{"compound": "KCNTe", "space_group": "Pbcm", "method": "WC", "conduction-band effective mass [mₑ]": 0.83}
{"compound": "CdBeF4", "space_group": "Cmmm", "method": "PBEsol", "ΔH_f [eV atom⁻¹]": -2.46}
{"compound": "InAuSb2", "space_group": "R3m", "method": "PBE", "crystallographic density D_x [g/cc]": 6.965, "average nearest-neighbor distance [angstrom]": 2.748, "unit-cell parameter a [angstrom]": 4.543, "c-axis lattice parameter [angstrom]": 22.22, "avg. NN distance at the Au site (4 neighbors) [angstrom]": 2.720}
{"compound": "CoNiF4", "space_group": "Cmmm", "system": "ε_biax = +2.4% in the (001) plane", "method": "PBEsol", "magnetization M [μB/atom]": 0.17}
{"compound": "Fe3CoPdNi7", "space_group": "Pmm2", "method": "PBEsol", "magnetization M [μB/atom]": 1.25}
{"compound": "Cs2MnO3", "space_group": "Cmce", "method": "PBE+U", "magnetization M [μB/atom]": 0.50}
{"compound": "NaInB2C2", "space_group": "P-3m1", "method": "PBE", "remark": "doubtful: it includes the strain energy of another functional's geometry", "ΔH_f [eV atom⁻¹]": 0.21}
{"compound": "Se", "space_group": "Pm-3m", "method": "LDA", "remark": "doubtful", "mean magnitude of the group velocity on the Fermi surface [10⁵ m/s]": 16.34}
{"compound": "moganite (SiO2)", "system": "uniaxially strained by +2% along [001], zero transverse strain", "expt.": "unstrained SiO2 (amorphous, fused silica): band gap = 8.9 eV", "method": "mBJ", "computed bandgap energy [eV]": 8.47}
{"compound": "chalcopyrite CuGaSe2", "space_group": "I-42d", "expt.": "band gap = 1.71 eV (chalcopyrite)", "method": "rSCAN", "computed bandgap energy [eV]": 0.54}
{"compound": "paraelectric LiTaO3", "expt.": "a = 5.22, c = 13.763 Å (trigonal); LiTaO3 (trigonal (3m), R3c): density = 7.46 g/cm³ (single crystal)", "method": "PBEsol", "unit-cell parameter a [angstrom]": 5.183, "c-axis lattice parameter [angstrom]": 13.66, "crystallographic density D_x [g/cc]": 7.392, "average nearest-neighbor distance [angstrom]": 1.971, "d_min(O–first shell) [angstrom]": 1.968, "longest center-to-vertex distance in the O coordination polyhedron [angstrom]": 1.981}
{"compound": "Hf2WTiO8", "space_group": "Pm", "method": "PBEsol", "magnetization M [μB/atom]": 0.06}
{"compound": "WMoGe2Si2", "space_group": "Cm", "system": "+1.2% biaxial strain in the (010) plane", "method": "r2SCAN", "DOS within ~0.2 eV of E_F [states/eV per atom]": 0.113, "strain energy [meV atom⁻¹]": 5.674, "average of the two in-plane principal stresses (tension taken as positive) [GPa]": 5.312}
{"compound": "AlB3N4", "space_group": "Imm2", "system": "at 1.5 GPa", "method": "LDA", "conduction-band effective mass [mₑ]": 0.56}
{"compound": "Ga3NPAs", "space_group": "P3m1", "method": "PET-OMAD-S (machine-learned potential)", "remark": "without LO-TO splitting", "highest Γ-point phonon frequency [cm-1]": 551}
{"compound": "Na2Ti7V2O19", "space_group": "C2/m", "method": "PBE+U", "magnetization M [μB/atom]": 0.07}
{"compound": "Ga2AlAsSb2", "space_group": "Imm2", "method": "PBE", "isotropic shear modulus μ (Hill approximation) [GPa]": 31.47, "Young's modulus E in the Hill approximation [GPa]": 78.44, "VRH Poisson's ratio": 0.246, "hardness (Vickers, empirical estimate) [GPa]": 4.752, "longitudinal wave velocity of the polycrystalline aggregate [km s⁻¹]": 4.401, "transverse wave speed c_T in a polycrystalline solid [km s⁻¹]": 2.554}
{"compound": "A-Gd2O3", "expt.": "Gd2O3 (Ia-3): volume = 15.70 Å³/atom (diffraction)", "method": "PET-OMat-S+D3(BJ) (machine-learned potential)", "volume [A^3/atom]": 14.1}
{"compound": "Ti2Fe4SnC", "space_group": "P4/mmm", "system": "P = 12 GPa", "method": "PBEsol", "unit-cell parameter a [angstrom]": 3.915, "c-axis lattice parameter [angstrom]": 5.697, "crystallographic density D_x [g/cc]": 8.553, "average nearest-neighbor distance [angstrom]": 2.381, "d_min(Sn–first shell) [angstrom]": 2.509, "longest center-to-vertex distance in the Sn coordination polyhedron [angstrom]": 2.849}
{"compound": "Ca2ZrPbO6", "space_group": "P4/mmm", "method": "PBEsol", "computed bandgap energy [eV]": 1.86}
{"compound": "defect chalcopyrite ZnIn2Se4", "expt.": "volume = 26.60 Å³/atom (diffraction)", "method": "r2SCAN", "volume [A^3/atom]": 27.5}
{"compound": "TmCrC2", "space_group": "Pnma", "method": "PBE", "ΔH_f [eV atom⁻¹]": -0.20}
{"compound": "HfSnO4", "space_group": "Cmmm", "system": "ε_biax = +2.4% in the (001) plane", "method": "PBEsol", "unit-cell parameter a [angstrom]": 6.936, "b-axis length [angstrom]": 6.989, "c-axis lattice parameter [angstrom]": 3.149, "crystallographic density D_x [g/cc]": 7.857, "average nearest-neighbor distance [angstrom]": 2.078, "d_min(Sn–first shell) [angstrom]": 2.085}
{"compound": "Y3In2Al3N8", "space_group": "Cm", "system": "ε_biax = -0.8% in the (001) plane", "method": "PBEsol", "remark": "doubtful", "conduction-band effective mass [mₑ]": 0.48}
{"compound": "RuNiSi", "space_group": "F-43m", "method": "PBEsol", "ΔH_f [eV atom⁻¹]": 0.03}
{"compound": "rock-salt SnSb", "method": "SCAN", "DOS within ~0.2 eV of E_F [states/eV per atom]": 0.437, "mean magnitude of the group velocity on the Fermi surface [10⁵ m/s]": 14.16}
{"compound": "La2CoAlO6", "space_group": "P4/mmm", "system": "ε_biax = +2% in the (100) plane", "method": "MACE-MPA-0 (machine-learned potential)", "strain energy [meV atom⁻¹]": 8.799, "average of the two in-plane principal stresses (tension taken as positive) [GPa]": 5.985}
{"compound": "Cd4SSe2Te", "space_group": "Pm", "system": "uniaxially strained by +1.5% along [010], zero transverse strain", "method": "PBE", "remark": "doubtful: the gap is so narrow that the bands may be inverted", "conduction-band effective mass [mₑ]": 0.06}
{"compound": "LaYRh6Al4", "space_group": "P6/mmm", "method": "PBE", "remark": "doubtful", "DOS within ~0.4 eV of E_F [states/eV per atom]": 0.513}
{"compound": "Pb2HfZrO6", "space_group": "P4/mmm", "method": "r2SCAN", "unit-cell parameter a [angstrom]": 5.855, "c-axis lattice parameter [angstrom]": 4.140, "crystallographic density D_x [g/cc]": 9.128, "average nearest-neighbor distance [angstrom]": 2.235}
{"compound": "Te3MoO12", "space_group": "Im-3m", "method": "LDA", "crystallographic density D_x [g/cc]": 5.244, "average nearest-neighbor distance [angstrom]": 1.877, "unit-cell parameter a [angstrom]": 7.517, "average distance from the Te site to its first coordination shell [angstrom]": 1.881}
{"compound": "Sr2TiRuO6", "space_group": "I4/m", "method": "LDA", "remark": "doubtful: it includes the strain energy of another functional's geometry", "ΔH_f [eV atom⁻¹]": -3.01}